Computed values

Compound & Symmetry & Case & Functional & Remark & Result & expt. \\
\hline
Ga$_{3}$AlN$_{3}$As & Pm, #6 & +2.4% (001) biaxial strain, out-of-plane dimension fixed & LAK & - & density of states within about 0.2 eV of the Fermi level 0.024 states/eV per atom & - \\
L10 FePt & P4/mmm, #123 & external pressure of 12 GPa & DFT (PBEsol) & - & density of states within about 0.2 eV of the Fermi level 0.638 states/eV per atom; mean Fermi velocity 5.131 10⁵ m/s; spin polarisation near the Fermi level -23.07 %; largest spin moment on one atom 2.814 μB & FePt (P4/mmm): ordered moment = 2.8 μB (for Fe, by neutron diffraction, on a bulk sample) \\
TaMo$_{8}$ & I4/mmm, #139 & - & HSE12 & - & density of states within about 0.2 eV of the Fermi level 0.355 states/eV per atom & - \\
La$_{2}$Pd$_{2}$GeAs & P$\bar{6}$m2, #187 & - & BEEF-vdW & - & density of states within about 0.2 eV of the Fermi level 0.618 states/eV per atom & - \\
NiIr$_{3}$ & Pm$\bar{3}$m, #221 & - & HSE12s & doubtful & density of states within about 0.2 eV of the Fermi level 0.580 states/eV per atom & - \\
CaLaS$_{2}$ & R$\bar{3}$m, #166 & - & r2SCAN meta-GGA & - & density of states within about 0.2 eV of the Fermi level 0.395 states/eV per atom; mean Fermi velocity 5.516 10⁵ m/s; Drude plasma energy (mean over directions) 3.992 eV; Drude plasma energy (in the basal plane) 4.250 eV; Drude plasma energy (along c) 3.417 eV; resistivity times mean free path, ρλ (mean over directions) 19.05 10⁻¹⁶ Ω m² & - \\
TiWSe$_{2}$Te$_{2}$ & P3m1, #156 & - & r²SCAN+rVV10 & - & density of states within about 0.2 eV of the Fermi level 0.236 states/eV per atom & - \\
AlB2-type ScZn$_{2}$ & - & biaxial ε$_{∥}$ = -1%, (0001) plane & HSE06 hybrid DFT & - & density of states within about 0.2 eV of the Fermi level 0.478 states/eV per atom; mean Fermi velocity 6.378 10⁵ m/s; energy relative to the unstrained cell 2.278 meV/atom; mean in-plane stress, positive in tension -2.250 GPa & - \\
Zr$_{2}$PdZn$_{3}$In$_{2}$ & P$\bar{4}$m2, #115 & same cell size and shape as Zr$_{2}$PdCu$_{3}$In$_{2}$ & WC & - & density of states within about 0.2 eV of the Fermi level 0.420 states/eV per atom & - \\
LaAlGe & P6/mmm, #191 & - & MS2 & - & density of states within about 0.2 eV of the Fermi level 0.312 states/eV per atom & - \\
AlO6Sr2Ti & Fm-3m & - & r2SCAN meta-GGA & - & density of states within about 0.2 eV of the Fermi level 0.430 states/eV per atom; shear modulus (Hill average) 109.7 GPa; Young's modulus (Hill average) 273.1 GPa; elastic constant C11 312.7 GPa; elastic constant C12 110.9 GPa; elastic constant C44 116.1 GPa & - \\
AgAl2RuTi2 & P-6m2 & - & r2SCAN meta-GGA & - & density of states within about 0.2 eV of the Fermi level 0.582 states/eV per atom; Drude plasma energy (mean over directions) 3.674 eV; Drude plasma energy (in the basal plane) 3.496 eV; Drude plasma energy (along c) 4.007 eV; resistivity times mean free path, ρλ (mean over directions) 14.41 10⁻¹⁶ Ω m²; resistivity times mean free path, ρλ (in the basal plane) 16.53 10⁻¹⁶ Ω m² & - \\